[HSEsol] CsScTe2 (P63/mmc): elastic Debye temperature = 197.7 K
[rVV10+SOC] RaMgPH (P3m1, no. 156), (0001)-plane biaxial strain: -0.5%: energy relative to the unstrained cell = 0.348 meV/atom, mean in-plane stress, positive in tension = -0.515 GPa
[HISS] RuW3O8 (Immm, no. 71): volume = 10.9 Å³/atom
[r2SCAN] Hf2NbGe (P4/mmm, no. 123): density = 11.47 g/cm³, mean distance to the nearest neighbour = 2.908 Å, lattice constant a = 3.511 Å, lattice constant c = 6.139 Å, mean distance from the Ge site to its 14 nearest neighbours = 3.097 Å
[PBEsol] PtIn (P63/mmc, no. 194): resistivity from phonons at 300 K (in the basal plane) = 4.533 μΩ cm, resistivity from phonons at 300 K (along c) = 9.781 μΩ cm, electron-phonon coupling constant λ = 0.217, electrons' mean free path at 300 K = 23.82 nm
[LDA] Cs2V2TeSSe4 (P1, no. 1): energy of mixing from CsVSSe2 and CsVTeSe2 in the P-1 structure = 13.54 meV/atom
[r2SCAN] SrGa2SiN4 (I-42m): hole mass (harmonic mean over directions) = 1.276 m_e
[HSE06] PtTe5 (P2/m, no. 10): computed band gap = 0.00 eV
[PBEsol] MgZrPtAg (F-43m, no. 216): elastic Debye temperature = 252.8 K
[vdW-DF-C09] FeSeS (Pmn21, no. 31), under +0.75% shear between [010] and [001]: computed band gap = 0.47 eV
[MS2] Rh2PdAl (P4/mmm, no. 123): computed band gap = 0.00 eV
[PET-OMat-S (machine-learned potential)] Ga5P2As3 (I-4m2, no. 119): volume = 22.6 Å³/atom
[PBEsol+DMFT] MnGa2S4 (P-3m1, no. 164) (remark: not the ground state): computed band gap = 0.98 eV; vs lab value: MnGa2S4 (I-4): band gap 3.47 eV (single crystal, in the basal plane, spectroscopic ellipsometry)
[HSEsol] Zr6InGa2N3 (C2/m): computed band gap = 0.00 eV
[HSE06] Pt2InSn (P4/mmm): energy of formation = -0.45 eV/atom
[PBE0] CsRbLi2Sn2S4 (Cm) (remark: doubtful: it relaxed to a cell whose proportions differ from the given one's by over 8%): computed band gap = 2.75 eV